Simulation summary

| Compound | Symmetry | Functional | Average volume per atom [Å³/atom] | measured |
|---|---|---|---|---|
| high-temperature clinoenstatite (magnesium metasilicate) | - | PBE | 11.1 | MgSiO3 (Pbca): volume 10.42 Å³/atom (diffraction) |
| In₂S₂Se | C2, #5 | SCAN | 23.3 | - |
| B2 MgAg | Pm3̄m, #221 | r2SCAN | 18.0 | volume 18.16 Å³/atom (diffraction) |
| InGa₂Al₃P₆ | Cm, #8 | PET-OMat-S (machine-learned potential) | 21.7 | - |
| Ga4AlAs5 | Cm | PET-OMat-S (machine-learned potential) | 23.8 | - |
| Ga₃SbS₄ | I4/mmm, #139 | PBE | 20.3 | - |
| Al₂InGaTe₄ | I222, #23 | PET-OMat-S (machine-learned potential) | 29.8 | - |
| Na₂Se₃ (sodium triselenide) | Cmc2₁, #36 | vdW-DF-cx | 24.1 | - |
| Sn₂Ge₄Se₃Te₃ | Cm, #8 | SevenNet-l3i5 (machine-learned potential) | 27.7 | - |
| Sc3AlGa2N6 | C2/m | PBE | 10.4 | - |
| MnW₃Co₂Ni₂ | Fmm2, #42 | MACE-MPA-0 (machine-learned potential) | 12.7 | - |
| Al₄TeSSe₂ | P3m1, #156 | LDA+SOC | 24.5 | - |
| Fe (iron) | Fm3̄m, #225 | MACE-MPA-0 (machine-learned potential) | 10.3 | volume 11.58 Å³/atom (diffraction) |
| TaZrN | P31m, #157 | PBEsol | 14.2 | - |
| rutile SnO2 | P42/mnm | PBEsol | 12.1 | volume 11.91 Å³/atom (diffraction) |
| WC-type molybdenum phosphide | - | PBEsol | 14.1 | volume 14.35 Å³/atom (diffraction) |
| Hf₂ZrNbTi₄Si₈ | Pmm2, #25 | PET-OMat-S (machine-learned potential) | 16.1 | - |
| B₄N₃P | Cm, #8 | PBE | 7.3 | - |
| In₄AlGa₃P₆As₂ | Pm, #6 | MACE-MPA-0+D3(BJ) (machine-learned potential) | 23.6 | - |
| wurtzite indium antimonide | - | PET-OMat-S+D3(BJ) (machine-learned potential) | 35.1 | InSb (F-43m): volume 33.98 Å³/atom (diffraction) |
| In₅GaAsP₂Sb₃ | Pm, #6 | PET-MAD-S 1.6 (machine-learned potential) | 29.6 | - |
| HgTe (mercury telluride) | I4̄m2, #119 | PBEsol | 26.6 | HgTe (F-43m): volume 33.70 Å³/atom (diffraction) |
| Cd₂HgZn₂SeS₄ | Cm, #8 | PET-OMAD-S (machine-learned potential) | 23.1 | - |
| In₂Ga₂PSb₃ | Amm2, #38 | MACE-MPA-0 (machine-learned potential) | 30.4 | - |